Computed values

At the B3LYP level, rutile FeF2 shows a single-crystal elastic constant C33 of 163 GPa, a single-crystal elastic constant C44 of 34.9 GPa and a single-crystal elastic constant C66 of 76.0 GPa. In the lab, FeF2 (P42/mnm) shows a C33 of 173.2 GPa (298 K).
According to PBE0, Ni2SiO4 spinel has a single-crystal elastic constant C33 of 372 GPa, a single-crystal elastic constant C44 of 109 GPa and a single-crystal elastic constant C66 of 109 GPa. In the lab, Ni2SiO4 (Fd-3m) shows a C44 of 106 GPa (spinel, single crystal, 298 K).
At the RPBE level, blue gold (AuIn2) shows a single-crystal elastic constant C33 of 66.0 GPa, a single-crystal elastic constant C44 of 17.5 GPa and a single-crystal elastic constant C66 of 17.5 GPa.
According to revPBE+D3, PrFe4P12 (space group Im-3) has a single-crystal elastic constant C33 of 371 GPa, a single-crystal elastic constant C44 of 124 GPa and a single-crystal elastic constant C66 of 124 GPa.
According to HSE06+D3, Ca2CuO3 (space group Immm) has a single-crystal elastic constant C33 of 299 GPa, a single-crystal elastic constant C44 of 124 GPa and a single-crystal elastic constant C66 of 48.3 GPa.
According to rVV10, Ca4GdO(BO3)3 (space group Cm) has a single-crystal elastic constant C33 of 160 GPa, a single-crystal elastic constant C44 of 27.8 GPa and a single-crystal elastic constant C66 of 50.9 GPa.
According to optB86b-vdW, CoBr2 (space group P-3m1) has a single-crystal elastic constant C33 of 29.1 GPa, a single-crystal elastic constant C44 of 7.3 GPa and a single-crystal elastic constant C66 of 15.3 GPa.
At the HSE06 hybrid DFT level, Al2W3O12 (space group Pbcn) shows a single-crystal elastic constant C33 of 149 GPa, a single-crystal elastic constant C44 of 53.5 GPa and a single-crystal elastic constant C66 of 38.6 GPa.
At the r2SCAN+D4 level, aluminate sodalite Ca4Al6WO16 (space group I-43m) shows a single-crystal elastic constant C33 of 115 GPa, a single-crystal elastic constant C44 of 56.6 GPa and a single-crystal elastic constant C66 of 56.6 GPa.
At the LAK level, Nb2SnC MAX phase (space group P63/mmc) shows a single-crystal elastic constant C33 of 251 GPa, a single-crystal elastic constant C44 of 96.3 GPa and a single-crystal elastic constant C66 of 77.1 GPa.
According to DFT (PBE), cubic PbF2 has a single-crystal elastic constant C33 of 102 GPa, a single-crystal elastic constant C44 of 20.1 GPa and a single-crystal elastic constant C66 of 20.1 GPa. In experiments on PbF2 (Fm-3m), the C44 is 24.54 GPa (cubic, single crystal, 300 K).
At the revPBE+D3 level, AlSb (space group F-43m) shows a single-crystal elastic constant C33 of 83.2 GPa, a single-crystal elastic constant C44 of 38.7 GPa and a single-crystal elastic constant C66 of 38.7 GPa. When it is measured, the C44 is 41.3 GPa (ZnS type, single crystal, adiabatic).
At the rev-vdW-DF2 level, CuAs2O4 (space group P42/mbc) shows a single-crystal elastic constant C33 of 139 GPa, a single-crystal elastic constant C44 of 8.1 GPa and a single-crystal elastic constant C66 of 22.5 GPa.
At the AM05 level, strontianite (SrCO3) (space group Pnma) shows a single-crystal elastic constant C33 of 100 GPa, a single-crystal elastic constant C44 of 35.0 GPa and a single-crystal elastic constant C66 of 24.0 GPa.
At the DFT (PBEsol) level, Cr2GaC (space group P63/mmc) shows a single-crystal elastic constant C33 of 362 GPa, a single-crystal elastic constant C44 of 144 GPa and a single-crystal elastic constant C66 of 131 GPa.
According to HSE06 hybrid DFT, LiSrAlF6 (space group P-31c) has a single-crystal elastic constant C33 of 103 GPa, a single-crystal elastic constant C44 of 43.1 GPa and a single-crystal elastic constant C66 of 32.2 GPa.